DFT results

Compound & Space group & Case & observed & Method & Remark & Result \\
\hline
TiCuPt & P63/mmc & on the lattice of TiIrPt & - & hybrid DFT (HSE06) & - & density of electronic states g(E) within roughly 0.2 eV on either side of the Fermi level 0.624 states/eV per atom \\
In2GaN2As & P3m1, trigonal & - & - & MS-B86bl & - & density of electronic states g(E) within roughly 0.2 eV on either side of the Fermi level 0.089 states/eV per atom \\
InSe (indium monoselenide) & I4/mmm, tetragonal & - & - & DFT-PBEsol & - & atomic volume 32.2 A^3/atom \\
ZrRhPdAg & Pmmm, orthorhombic & - & - & optPBE-vdW & - & density of electronic states g(E) within roughly 0.2 eV on either side of the Fermi level 0.230 states/eV per atom; Fermi velocity averaged over the Fermi surface 3.858 10⁵ m/s \\
HfRuCoGa & F-43m, cubic & - & - & DFT (r2SCAN) & - & density of electronic states g(E) within roughly 0.2 eV on either side of the Fermi level 0.111 states/eV per atom \\
LiHfIrGe & F-43m & +3% shear strain between [001] and [110] & - & DFT (r2SCAN) & - & wavenumber of the lowest-lying optical phonon at the Brillouin zone centre (negative if imaginary) 152.2 cm⁻¹; average ε∞ 15.55; long-wavelength index of refraction (isotropic average) 3.943 \\
Cu2HgIn2Se3S2 & Cm & - & - & BEEF-vdW & - & E_form -0.39 eV/atom \\
RuPtAl2 & P4/mmm & - & - & optB88-vdW & - & density of electronic states g(E) within roughly 0.2 eV on either side of the Fermi level 0.193 states/eV per atom; Fermi velocity averaged over the Fermi surface 6.848 10⁵ m/s; G_Hill 104.1 GPa; Young's modulus E in the Hill approximation 266.5 GPa; C11 338.5 GPa; C12 133.7 GPa \\
3R-MoTe2 & R3m & -1.5% biaxial strain in the (0001) plane & unstrained MoTe2 (2H, P63/mmc): band gap 1.0 eV (bulk, indirect) & rev-vdW-DF2 & - & calculated energy gap 0.77 eV \\
Mg2Ag4Si2SeS7 & Pm & - & - & DFT (r2SCAN) & - & static dielectric constant κ 7.8 \\
Ga3Al4P6Sb & R3m, rhombohedral & - & - & hybrid DFT (HSE06) & - & calculated direct band gap 0.721 eV \\
Ca2SiSe5 & Cm, monoclinic & - & - & DFT-PBEsol & - & atomic volume 25.5 A^3/atom \\
MgAgCl3 & P-31m, trigonal & (11-20)-plane biaxial strain: +1.2% & - & hybrid DFT (HSE06) & - & calculated energy gap 4.58 eV \\
MoNi3 & P6_3/mmc, hexagonal & - & - & hybrid DFT (HSE06) & - & density of electronic states g(E) within roughly 0.2 eV on either side of the Fermi level 0.651 states/eV per atom; G_Hill 96.30 GPa; Young's modulus E in the Hill approximation 256.0 GPa; C11 398.8 GPa; C12 221.2 GPa; C13 139.7 GPa \\
VRu2Si & Fm-3m & at 5 GPa & - & r²SCAN-L & not the ground state & atomic volume 12.8 A^3/atom \\
D019 MoCo3 & P6_3/mmc, hexagonal & - & formation enthalpy -21.2 kJ/mol (298 K, solid-electrolyte emf data) & PET-OMat-S (machine-learned potential) & - & E_form -0.07 eV/atom \\
Hf2InN & P6_3/mmc, hexagonal & (11-20)-plane biaxial strain: +3% & - & hybrid DFT (HSE06) & - & calculated energy gap 0.00 eV \\
TaNb2Sb3 & Imm2, orthorhombic & at a pressure of 1.5 GPa & - & DFT-PBEsol & without LO-TO splitting & highest phonon wavenumber at q = 0 (without LO–TO splitting) 250 cm⁻¹ \\
PdNiAuIn & Pmmm, orthorhombic & (001) biaxial strain, ε∥ = -3%, ε⊥ = 0 & - & DFT-PBEsol & - & wavenumber of the lowest-lying optical phonon at the Brillouin zone centre (negative if imaginary) 104.1 cm⁻¹ \\
Ta2Pb & I4/mmm, tetragonal & (110)-plane biaxial strain: -2.4% & - & DFT (LDA) & - & wavenumber of the lowest-lying optical phonon at the Brillouin zone centre (negative if imaginary) 117.3 cm⁻¹ \\
PtCu5 & P-62m, hexagonal & - & - & DFT-PBEsol & - & density of electronic states g(E) within roughly 0.2 eV on either side of the Fermi level 0.364 states/eV per atom; free-carrier plasma energy averaged over all directions 6.729 eV; Drude plasma frequency for light polarized in the basal plane 6.885 eV; intraband plasma frequency ωp (E ∥ c) 6.406 eV; ρ0λ averaged over transport directions 8.209 10⁻¹⁶ Ω m²; basal-plane resistivity scaling figure of merit (ρ0λ) 7.888 10⁻¹⁶ Ω m² \\
ordered Mo0.5W0.5Se2 & P-6m2, hexagonal & - & Mo0.5W0.5Se2 (monolayer, P63/mmc): optical gap 1.63 eV (monolayer, 12 K, photoluminescence) & DD-r²SCANH & - & calculated energy gap 1.34 eV \\
SrLaN4 & C2, monoclinic & - & - & DFT (r2SCAN) & - & density of electronic states g(E) within roughly 0.2 eV on either side of the Fermi level 0.503 states/eV per atom; free-carrier plasma energy averaged over all directions 4.701 eV; ρ0λ averaged over transport directions 11.93 10⁻¹⁶ Ω m² \\
Ta4Nb5 & P-3m1, trigonal & - & - & hybrid DFT (HSE06) & - & calculated energy gap 0.00 eV \\